First-principles data

With PBEsol, we obtain for strontium nickel oxide (Sr$_2$NiO$_4$) (#139) (ferromagnetic configuration) a lattice constant a of 3.783 Å, a unit cell dimension c of 12.27 Å, a mass per unit volume of 5.636 g/cm³ and an average nearest-neighbor distance of 2.066 Å.

Calculations on Ru$_4$FeAl$_3$ intermetallic (#123) (uniaxial [001] strain of -2.25%) with PBEsol yield a lattice constant a of 4.207 Å, a unit cell dimension c of 5.806 Å, a mass per unit volume of 8.741 g/cm³, an average nearest-neighbor distance of 2.549 Å, a minimum distance from Ru to its nearest neighbors of 2.542 Å and a distance from Ru to its farthest first-shell neighbor of 2.975 Å.

Calculations on LaCe$_2$Sn$_3$Bi$_6$ intermetallic (#12) (uniaxial [010] strain of +1%) with r²SCAN yield a lattice constant a of 11.68 Å, a length of lattice vector b of 7.166 Å, a unit cell dimension c of 8.430 Å, a mass per unit volume of 9.576 g/cm³, an average nearest-neighbor distance of 3.364 Å and a minimum distance from La to its nearest neighbors of 3.426 Å.

With HSE06+D3, we obtain for tin scandium telluride (SnSc$_6$Te$_{10}$) (#166) (+3% (0001) biaxial strain) a lattice constant a of 4.287 Å, a unit cell dimension c of 101.8 Å, a mass per unit volume of 5.119 g/cm³, an average nearest-neighbor distance of 2.929 Å, a minimum distance from Sn to its nearest neighbors of 3.134 Å and a distance from Sn to its farthest first-shell neighbor of 3.134 Å.

Calculations on Ba2Pt3CuSn4 (P-4m2) (at 1.5 GPa) with r²SCAN yield a lattice constant a of 4.723 Å, a unit cell dimension c of 10.62 Å, a mass per unit volume of 9.804 g/cm³, an average nearest-neighbor distance of 2.859 Å, a minimum distance from Ba to its nearest neighbors of 3.513 Å and a distance from Ba to its farthest first-shell neighbor of 4.041 Å.

Calculations on Rb2SBr4 (I4/mmm) with HSE06 yield a lattice constant a of 7.677 Å, a unit cell dimension c of 9.283 Å, a mass per unit volume of 3.172 g/cm³ and an average nearest-neighbor distance of 2.807 Å.

Calculations on Sr$_2$AsI (#166) with HSE06 yield a lattice constant a of 4.618 Å, a unit cell dimension c of 23.60 Å, a mass per unit volume of 4.311 g/cm³ and an average nearest-neighbor distance of 3.207 Å.

Calculations on RhAl$_2$Cu$_2$ intermetallic (#83) (-0.5% (001) biaxial strain) with PBEsol yield a lattice constant a of 6.187 Å, a unit cell dimension c of 3.375 Å, a mass per unit volume of 7.301 g/cm³, an average nearest-neighbor distance of 2.548 Å and a minimum distance from Cu to its nearest neighbors of 2.530 Å.

Calculations on copper zirconium phosphide (CuZrP$_2$) (#129) (at a pressure of 6 GPa) with r²SCAN yield a lattice constant a of 3.552 Å, a unit cell dimension c of 9.192 Å, a mass per unit volume of 6.207 g/cm³, an average nearest-neighbor distance of 2.488 Å, a minimum distance from Cu to its nearest neighbors of 2.379 Å and a distance from Cu to its farthest first-shell neighbor of 2.512 Å.

With PBEsol, we obtain for manganese palladium silicide (MnPd$_5$Si) (#123) (+1.2% (001) biaxial strain) a lattice constant a of 3.938 Å, a unit cell dimension c of 6.665 Å, a mass per unit volume of 9.881 g/cm³, an average nearest-neighbor distance of 2.517 Å, a minimum distance from Si to its nearest neighbors of 2.424 Å and a distance from Si to its farthest first-shell neighbor of 2.424 Å.

With PBEsol, we obtain for CrAu$_3$ intermetallic (#139) a lattice constant a of 4.068 Å, a unit cell dimension c of 7.884 Å, a mass per unit volume of 16.36 g/cm³ and an average nearest-neighbor distance of 2.832 Å.

With r²SCAN, we obtain for tantalum ruthenium oxide (TaRu$_3$O$_8$) (#148) a lattice constant a of 6.909 Å, a unit cell dimension c of 8.541 Å, a mass per unit volume of 8.636 g/cm³ and an average nearest-neighbor distance of 2.002 Å.

Calculations on BaMnAs$_2$O$_8$ (#12) with HSE06 yield a lattice constant a of 8.184 Å, a length of lattice vector b of 5.337 Å, a unit cell dimension c of 7.788 Å, a mass per unit volume of 4.602 g/cm³, an average nearest-neighbor distance of 1.789 Å and a conventional unit cell angle β of 94.23 deg.

With HSE06+D3, we obtain for C$_4$S$_6$ (#14) (-3% (010) biaxial strain) a lattice constant a of 5.792 Å, a length of lattice vector b of 6.971 Å, a unit cell dimension c of 10.43 Å, a mass per unit volume of 1.984 g/cm³, an average nearest-neighbor distance of 1.615 Å and a minimum distance from S to its nearest neighbors of 1.641 Å. In experiments on C4S6 (P21/c), a = 5.805 Å (293 K, X-ray diffraction, on the paper's own axes).

Calculations on VHfCN (#160) (uniaxial [1$\bar{1}$00] strain of +0.75%) with r²SCAN yield a lattice constant a of 3.113 Å, a unit cell dimension c of 15.01 Å, a mass per unit volume of 10.15 g/cm³, an average nearest-neighbor distance of 2.152 Å, a minimum distance from V to its nearest neighbors of 2.105 Å and a distance from V to its farthest first-shell neighbor of 2.192 Å.

Calculations on L12 FePd$_3$ (at a pressure of 5 GPa) with r²SCAN yield a lattice constant a of 3.828 Å, a mass per unit volume of 11.11 g/cm³, an average nearest-neighbor distance of 2.707 Å, a minimum distance from Pd to its nearest neighbors of 2.707 Å, a distance from Pd to its farthest first-shell neighbor of 2.707 Å and a volume change of -2.473 %. Experimentally, FePd3 (AuCu3 type, Pm-3m) at ambient pressure has a = 3.854 Å (298 K, ordered, long-time annealed, before hydrogen uptake, X-ray powder diffraction).

With r²SCAN, we obtain for Cu$_6$CoNi intermetallic (#187) a lattice constant a of 2.500 Å, a unit cell dimension c of 16.66 Å, a mass per unit volume of 9.187 g/cm³ and an average nearest-neighbor distance of 2.500 Å.

With HSE06, we obtain for niobium molybdenum oxide (Nb$_2$MoO$_8$) (#35) (uniaxial [010] strain of -2.4%) a lattice constant a of 3.792 Å, a length of lattice vector b of 19.99 Å, a unit cell dimension c of 3.980 Å, a mass per unit volume of 4.510 g/cm³ and an average transverse strain of 0.781 %.

With r²SCAN, we obtain for scandium zirconium oxide (Sc$_4$ZrO) (#15) (uniaxial [100] strain of +4.5%) a lattice constant a of 14.98 Å, a length of lattice vector b of 5.638 Å, a unit cell dimension c of 6.034 Å, a mass per unit volume of 3.894 g/cm³, an average nearest-neighbor distance of 2.415 Å and a minimum distance from Sc to its nearest neighbors of 2.216 Å.

Calculations on Pr$_2$Zr$_2$O$_5$S$_2$ (#139) (at a pressure of 5 GPa) with PBEsol yield a lattice constant a of 3.912 Å, a unit cell dimension c of 23.61 Å, a mass per unit volume of 5.593 g/cm³, an average nearest-neighbor distance of 2.240 Å, a minimum distance from S to its nearest neighbors of 2.815 Å and a distance from S to its farthest first-shell neighbor of 3.433 Å.

With r²SCAN, we obtain for zirconium ruthenium platinum silicide (Zr$_2$RuPt$_3$Si$_4$) (#115) a lattice constant a of 3.915 Å, a unit cell dimension c of 10.44 Å, a mass per unit volume of 10.18 g/cm³, an average nearest-neighbor distance of 2.497 Å, a minimum distance from Zr to its nearest neighbors of 2.911 Å and a distance from Zr to its farthest first-shell neighbor of 3.132 Å.

With r²SCAN, we obtain for cesium copper zirconium telluride (Cs$_2$Cu$_2$ZrTe$_4$) (#3) (C222 ordering, 100% unlike pairs) a lattice constant a of 6.297 Å, a length of lattice vector b of 6.297 Å, a unit cell dimension c of 8.384 Å, a mass per unit volume of 5.359 g/cm³ and an average nearest-neighbor distance of 2.961 Å.

Calculations on ZnIn4P4Se (R3m) (+1.6% biaxial strain in the (0001) plane) with HSE06 yield a lattice constant a of 4.220 Å, a unit cell dimension c of 50.27 Å, a mass per unit volume of 4.675 g/cm³, an average nearest-neighbor distance of 2.521 Å, a minimum distance from Zn to its nearest neighbors of 2.337 Å and a distance from Zn to its farthest first-shell neighbor of 2.580 Å.

With HSE06, we obtain for BeHgZn3Se5 (C2) (Imm2 order with 40% unlike pairs) a lattice constant a of 5.634 Å, a length of lattice vector b of 28.93 Å, a unit cell dimension c of 3.983 Å, a mass per unit volume of 5.793 g/cm³ and an average nearest-neighbor distance of 2.429 Å.